{"compound": "Cd2HgSeTe2", "space_group": "Cm", "method": "GGA-PBEsol", "remark": "without LO-TO splitting", "highest zone-center phonon [cm⁻¹]": 176}
{"compound": "ordered Cs₀.₅Rb₀.₅GeF₃", "space_group": "#6", "system": "at the lattice parameters of CsKGe₂F₆", "method": "r²SCAN", "remark": "without LO-TO splitting", "highest zone-center phonon [cm⁻¹]": 569}
{"compound": "Hg4CdS5", "space_group": "I-4m2", "method": "PET-OMAD-S (machine-learned potential)", "remark": "without LO-TO splitting", "highest zone-center phonon [cm⁻¹]": 271}
{"compound": "Cd₃Zn₃SeTe₅", "space_group": "#156", "system": "uniaxial strain ∥ [0001]: +3%, transverse dimensions constant", "method": "r²SCAN", "remark": "without LO-TO splitting", "highest zone-center phonon [cm⁻¹]": 206}
{"compound": "ordered KTe₀.₅S₁.₅", "space_group": "#9", "measured": "KTe0.5S1.5 (P21/c): highest zone-centre phonon = 371 cm⁻¹ (far-infrared spectroscopy)", "method": "GGA-PBEsol", "remark": "without LO-TO splitting", "highest zone-center phonon [cm⁻¹]": 351}
{"compound": "Ga4P2AsSb", "space_group": "Pmm2", "method": "GFN1-xTB (tight binding)", "remark": "without LO-TO splitting", "highest zone-center phonon [cm⁻¹]": 311}
{"compound": "TaRu4Al3", "space_group": "P4/mmm", "method": "GGA-PBEsol", "remark": "without LO-TO splitting", "highest zone-center phonon [cm⁻¹]": 352}
{"compound": "Ni4GaGe3", "space_group": "Im-3m", "method": "r²SCAN", "remark": "without LO-TO splitting", "highest zone-center phonon [cm⁻¹]": 220}
{"compound": "K₂PdS₂", "space_group": "#71", "method": "r²SCAN", "remark": "without LO-TO splitting", "highest zone-center phonon [cm⁻¹]": 322}
{"compound": "MgSc₂Ru", "space_group": "#123", "method": "HSE", "remark": "without LO-TO splitting", "highest zone-center phonon [cm⁻¹]": 304}
{"compound": "ordered In₀.₂Sc₀.₂Al₀.₆N", "space_group": "#160", "system": "uniaxial strain ∥ [0001]: +2.4%, transverse dimensions constant", "method": "GGA-PBEsol", "remark": "without LO-TO splitting", "highest zone-center phonon [cm⁻¹]": 772}
{"compound": "Ta2WMo3", "space_group": "P4/mmm", "method": "PET-OMat-S (machine-learned potential)", "remark": "without LO-TO splitting", "highest zone-center phonon [cm⁻¹]": 244}
{"compound": "WO₂Cl₂ (tungsten(VI) dichloride dioxide)", "space_group": "#26", "method": "rVV10", "remark": "without LO-TO splitting", "highest zone-center phonon [cm⁻¹]": 951}
{"compound": "ordered Si₀.₅Ge₀.₁₂₅Sn₀.₃₇₅", "space_group": "#215", "method": "GGA-PBEsol", "remark": "without LO-TO splitting", "highest zone-center phonon [cm⁻¹]": 356}
{"compound": "Cs2CaCdP2", "space_group": "P-4m2", "method": "PET-OMAD-S (machine-learned potential)", "remark": "without LO-TO splitting", "highest zone-center phonon [cm⁻¹]": 284}
{"compound": "TbFe₂B₂", "space_group": "#139", "method": "r²SCAN", "remark": "doubtful: it relaxed to a cell whose proportions differ from the given one's by over 8%; without LO-TO splitting", "highest zone-center phonon [cm⁻¹]": 536}
{"compound": "Ta2O5", "space_group": "Cmmm", "system": "started as Cmmm", "method": "GGA-PBEsol", "remark": "without LO-TO splitting", "highest zone-center phonon [cm⁻¹]": 849}
{"compound": "BaMgAu₂", "space_group": "#166", "method": "PET-OMat-S (machine-learned potential)", "remark": "without LO-TO splitting", "highest zone-center phonon [cm⁻¹]": 240}
{"compound": "CaRuN", "space_group": "#131", "method": "PET-OMAD-S (machine-learned potential)", "remark": "without LO-TO splitting", "highest zone-center phonon [cm⁻¹]": 723}
{"compound": "Na₂HgF₅", "space_group": "#123", "method": "GGA-PBEsol", "remark": "without LO-TO splitting", "highest zone-center phonon [cm⁻¹]": 522}
{"compound": "Ga₂AlAsSb₂", "space_group": "#156", "method": "r²SCAN", "remark": "without LO-TO splitting", "highest zone-center phonon [cm⁻¹]": 332}
{"compound": "SbPO₄ (antimony(III) phosphate)", "space_group": "#63", "measured": "SbPO4 (monoclinic layered, P21/m): highest zone-centre phonon = 1053 cm⁻¹ (powder, 300 K, Raman scattering)", "method": "MACE-MPA-0 (machine-learned potential)", "remark": "without LO-TO splitting", "highest zone-center phonon [cm⁻¹]": 986}
{"compound": "CdB₂O₄ (cadmium metaborate)", "space_group": "#66", "system": "uniaxial strain ∥ [100]: +1.6%, transverse dimensions constant", "method": "r²SCAN", "remark": "without LO-TO splitting", "highest zone-center phonon [cm⁻¹]": 1199}
{"compound": "BeZn₂Te₃", "space_group": "#156", "system": "at 1.5 gigapascals", "method": "GGA-PBEsol", "remark": "without LO-TO splitting", "highest zone-center phonon [cm⁻¹]": 481}
{"compound": "L12 CrPd3", "space_group": "Pm-3m", "method": "r²SCAN", "remark": "not the ground state; without LO-TO splitting", "highest zone-center phonon [cm⁻¹]": 218}
{"compound": "monoclinic HfO2", "space_group": "P21/c", "system": "+2% uniaxial strain along [001]", "measured": "unstrained HfO2 (monoclinic, P21/c): highest zone-centre phonon = 774 cm⁻¹ (highest Raman-active mode, Raman spectroscopy)", "method": "r²SCAN", "remark": "without LO-TO splitting", "highest zone-center phonon [cm⁻¹]": 782}
{"compound": "InGa₅Sb₃As₃", "space_group": "#156", "method": "PET-MAD-S 1.6 (machine-learned potential)", "remark": "without LO-TO splitting", "highest zone-center phonon [cm⁻¹]": 261}
{"compound": "magnesite (magnesium carbonate)", "system": "[11̄00] axis strained uniaxially by -1.5%", "measured": "unstrained MgCO3 (R-3c): highest zone-centre phonon = 1446 cm⁻¹ (single crystal, Raman)", "method": "GGA-PBEsol", "remark": "without LO-TO splitting", "highest zone-center phonon [cm⁻¹]": 1456}
{"compound": "ordered Hf₀.₆Zr₀.₄S₁.₂Se₀.₈", "space_group": "#156", "system": "at 1 gigapascals", "method": "r2SCAN+D3(BJ)", "remark": "without LO-TO splitting", "highest zone-center phonon [cm⁻¹]": 349}
{"compound": "Ta₃Nb₄", "space_group": "#139", "system": "-1.5% (110) biaxial strain", "method": "r²SCAN", "remark": "without LO-TO splitting", "highest zone-center phonon [cm⁻¹]": 211}
{"compound": "TaWN", "space_group": "#129", "method": "GGA-PBEsol", "remark": "without LO-TO splitting", "highest zone-center phonon [cm⁻¹]": 605}
{"compound": "VNi₂Ag", "space_group": "#123", "system": "at the lattice parameters of VPd₂Ag", "method": "PET-OMat-S (machine-learned potential)", "remark": "without LO-TO splitting", "highest zone-center phonon [cm⁻¹]": 216}